Janus SnSSe (space group P3m1), atomically thin sheet, number of layers: 2 by r²SCAN+D3(BJ) -> calculated E_gap 1.1 eV; vs experiment: SnSSe (alloy, P-3m1): band gap 1.59 eV (nanostructure, diffuse reflectance)
wurtzite BN(11-20) surface, 7.7 Å thick film by non-SCC DFTB+LJ (tight binding) -> calculated E_gap 4.6 eV; vs experiment: bulk BN (hexagonal, P63/mmc): band gap 6.0 eV
Pd4Se(001) surface (space group P-421c), 11.3 Å thick film by GGA-PBE -> calculated E_gap 0.0 eV; vs experiment: bulk Pd4Se (P-421c): band gap 0 eV (a metal, no gap)
In3PAsSb (space group Imm2), (100) surface, 4.4 Å film by HSE -> calculated E_gap 1.7 eV
ZrTiO4 (space group I41/a) by GW (G₀W₀@PBEsol) -> calculated E_gap 5.0 eV; vs experiment: ZrTiO4 (alloy, Pbcn): band gap 3.65 eV (diffuse reflectance at room temperature)
Mg2SnS3 (space group Immm), (010) surface, 11.0 Å film by GGA-PBE -> calculated E_gap 1.7 eV
PbSiCS (space group R3m) by HSEsol -> calculated E_gap 1.1 eV
CoCuAl, slab model of the (100) surface, about 7 Å thick, with tin in place of the outermost aluminum by vdW-DF -> calculated E_gap 0.0 eV
Zn6SeTe5 (space group C2) by r²SCAN -> calculated E_gap 1.8 eV
Zr5CN4(110) surface (space group I4/mmm), 6.9 Å thick film by DFT-LDA -> calculated E_gap 0.0 eV
Li2GeO3(100) surface (space group Cmc21), 9.6 Å thick film by GGA-PBE -> calculated E_gap 3.8 eV; vs experiment: bulk Li2GeO3 (Cmc21): optical gap 6.0 eV
rock-salt NaCl(110) surface (space group Fm-3m), 10.0 Å thick film by HSE06@PBE -> calculated E_gap 5.5 eV; vs experiment: bulk NaCl (Fm-3m): band gap 9.0 eV (approximate, optical absorption)